Calculated properties

With r2SCAN+SOC, we obtain for SrLaRu2Si2 [P4mm, #99] a volume of 22.5 Å³/atom. Calculations on NaIn3As2Se2 [P-4m2, #115] with SG4 yield an energy of formation of -0.42 eV/atom. Calculations on Sc3SiS2 [Immm, #71] (-1% biaxial strain in the (001) plane) with r2SCAN yield a lattice constant a of 3.702 Å, a lattice constant b of 5.248 Å, a lattice constant c of 11.39 Å, a density of 3.409 g/cm³, a mean distance to the nearest neighbour of 2.624 Å and a shortest distance from S to its first shell of neighbours of 2.624 Å. With r2SCANh, we obtain for ZrS2 [Fd-3m, #227] a volume of 23.7 Å³/atom. Calculations on Nb4O5 [P4_2/nmc, #137] with r2SCAN (remark: doubtful: two programs disagree under PBEsol) yield an extinction coefficient at 589 nm of 1.232. Calculations on Pt5PbP [P4/mmm, #123] (+2.4% biaxial strain in the (110) plane, other dimensions held) with HSE06 yield a theoretical band gap of 0.00 eV. With PBEsol+D3(BJ), we obtain for CsZnP [P-6m2, #187] (-2.4% uniaxial strain along [1-100]) a volume of 25.8 Å³/atom. Calculations on GeCl2F2 [Fdd2, #43] with DD-r2SCANH yield a theoretical smallest direct gap of 8.990 eV. Calculations on C26H10N4 [P-1, #2] with rVV10 (remark: doubtful: two programs disagree under rVV10) yield a volume of 10.8 Å³/atom. Measurements on it find a volume of 12.45 Å³/atom (100 K, diffraction). With PBEsol, we obtain for CaLaGa4 [F-43m, #216] (on the lattice of CaLaAl4) a theoretical band gap of 0.00 eV. With r2SCAN, we obtain for AuIn2 [Pnma, #62] (-2% biaxial strain in the (001) plane) a theoretical band gap of 0.00 eV. Experiment gives unstrained AuIn2 (Fm-3m) a band gap of 0 eV (a metal, no gap). Calculations on Na2NbVS4 [P-6m2, #187] with HSE06 (remark: doubtful: it includes the strain energy of another functional's geometry) yield an energy of formation of -1.26 eV/atom.